Simulation summary

Our DFT code (r2SCAN) gives GaAs–AlAs alloy (30% AlAs) doped with Be to 10^19.65 cm⁻³ and grown at 850 °C at anion share 0.5 (remark: in holes, at the solubility limit) a log10 of the doping limit in cm⁻³ of 20.26. r2SCAN+rVV10 gives ThCu2As2 [Pnma] (NM calculation) an average volume per atom of 18.6 Å3/atom. r²SCAN gives the (102) surface of BaAuGa [Pnma] a surface energy γ of 0.61 J/m2. HSE06 defect energies with mass action predicts that a solid solution of 10 mol% WS2 in MoS2, Ta-doped at a level of 10^20.2 cm⁻³, grown under hydrogen (10^−2 bar, 1100 °C, anion share 0.75) and thermally annealed at 500 °C (remark: hydrogen from H2 or its compound with the anion, whichever gives it the lower chemical potential) has a common logarithm of the number of holes per cubic centimeter of 19.25, a log₁₀ solid solubility (cm⁻³) of 20.78 and a supersaturation Δμ of -0.569 eV. r2SCAN+rVV10 gives the (110) surface of Sr3AsN [Pm-3m] (another cut) (remark: may be polar) a surface energy γ of 1.42 J/m2. VASP (PBEsol) predicts that 4H-SiC, doped with 10^20.2 cm⁻³ Al, grown at 2200 °C with anion share 1 has a common logarithm of the number of holes per cubic centimeter of 19.77 and a supersaturation Δμ of -0.512 eV. PBE predicts that Ba2AgGe2 [Cmcm] has a net spin moment of 0.00 Bohr magnetons per atom. r2SCAN+rVV10 gives the (001) surface of Cs2CaI4 [I4/mmm] a surface energy γ of 0.12 J/m2. r²SCAN predicts that KBr [Pm-3m] has an average volume per atom of 31.4 Å3/atom. In experiments on KBr (Fm-3m), the volume is 35.94 Å³/atom (diffraction). r²SCAN gives AcRhN [P4_2/mmc] a net spin moment of 0.00 Bohr magnetons per atom. PBE predicts that the (010) surface of BaLaAu [Cmcm] has a work function of 2.20 eV. r²SCAN predicts that LiMg6Zn2ScO10 [C2/m] has an average volume per atom of 9.5 Å3/atom.